tetragonal Hf3Sb(1 1 0) surface [#82], 15.7 Å film by r²SCAN => average distance from each atom to its closest neighbor 2.873 Å, film thickness t from the outermost nuclear positions 13.88 Å, shortest interatomic distance d_min 2.822 Å
monoclinic Ba3BiIn2Sb3 [#8] by r²SCAN => V/N 37.6 A^3/atom
hexagonal Ga2Ir(10-10) surface [#189], 18.4 Å film by HSE06 => work function 4.80 eV
ZrTi4 [I4/m] by PBEsol => heat of formation 0.06 eV per atom
orthorhombic FePt3Si4Y2 [#21], lutetium-for-yttrium substitution, 1 in 6 by MACE-MPA-0 (machine-learned potential) => substitution energy 0.30 eV
Ag7Cu3 [P4/mmm], (101) surface, 8.4 Å film by r²SCAN => surface energy per unit area 1.25 J/m²
S4TeZr, neutral tellurium antisite on the zirconium site in a sheet, 36-atom cell by LDA => ionisation energy 6.40 eV
tetragonal Al3GaN4 [#115], cadmium-for-aluminum substitution (site 2 of 2), 1 in 24 by DD-r2SCANH => calculated widest band gap in the vicinity of the Fermi level 3.884 eV, calculated energy gap between occupied and unoccupied states 0.800 eV, total spin magnetic moment of the cell 1 μ_B, maximum site-projected spin moment 0.189 μ_B; vs observed: Al0.75Ga0.25N (alloy, wurtzite, P63mc): band gap = 5.25 eV (film, 300 K, deep-UV photoluminescence)